In experiments on GeF2 (P212121), the volume is 16.73 Å³/atom (diffraction).
Task: estimate the r2SCAN+rVV10 result for orthorhombic GeF2 (Pnma, orthorhombic).
Answer: atomic volume 17.6 Å3/atom

Task: estimate the r²SCAN result for orthorhombic Pt5Si2 (Immm, orthorhombic).
Answer: magnetic moment per atom 0.00 μ_B/atom

Task: estimate the r2SCAN+rVV10 result for monoclinic KLaSiS4 (P2_1, monoclinic).
Answer: magnetic moment per atom 0.00 μ_B/atom

Q: What does r²SCAN give for orthorhombic BaTiF5 (Imma, orthorhombic)?
A: The magnetic moment per atom is 0.00 μ_B/atom.

Q: What does r2SCAN+rVV10 give for monoclinic WCl4 (C2/m, monoclinic)?
A: The atomic volume is 23.0 Å3/atom.

Task: estimate the r²SCAN result for Cs2Pd3Tl4In (R-3m).
Answer: formation enthalpy -0.30 eV atom⁻¹

Task: estimate the r²SCAN result for LiNpO3 (Cmcm).
Answer: calculated VBM–CBM gap 0.88 eV

Task: estimate the r2SCAN+U result for orthorhombic LiMnCrO4 (Imma, orthorhombic) (element: Li).
Answer: hull distance of the fully Li-depleted structure 170 meV/atom

When Cs3W2Cl9 (phase not stated) is measured, the formation enthalpy is -2507 kJ/mol, or -1.856 eV/atom (298 K, combustion and solution calorimetry).
Q: What does r2SCAN+U+rVV10 give for Cs3W2Cl9 (P-3m1)?
A: The formation enthalpy is -1.66 eV atom⁻¹.

Task: estimate the r2SCAN+rVV10 result for triclinic Ni5Os3Ta4Te8 (P1, triclinic).
Answer: magnetic moment per atom 0.00 μ_B/atom

Task: estimate the PBE result for orthorhombic W2Ru5SnB2 (Cmmm, orthorhombic).
Answer: shear modulus of elasticity 86 GPa and tensile modulus 231 GPa

Task: estimate the PBE result for orthorhombic CsLiBi2S4 (Cmcm, orthorhombic).
Answer: atomic volume 27.0 Å3/atom

Q: What does r²SCAN give for L21 Rh2CoSn?
A: The formation enthalpy is -0.26 eV atom⁻¹.

Q: What does r2SCAN+U give for olivine MgMnSiO4?
A: The volumetric mass density is 3.68 g cm⁻³ and the energy relative to competing phases is -5 meV/atom.

Task: estimate the r2SCAN+D4 result for trigonal TeSe2 (P-3m1, trigonal).
Answer: atomic volume 27.7 Å3/atom

Task: estimate the r²SCAN result for tetragonal Ti2O(PO4)2 (I4/m, tetragonal).
Answer: magnetic moment per atom 0.00 μ_B/atom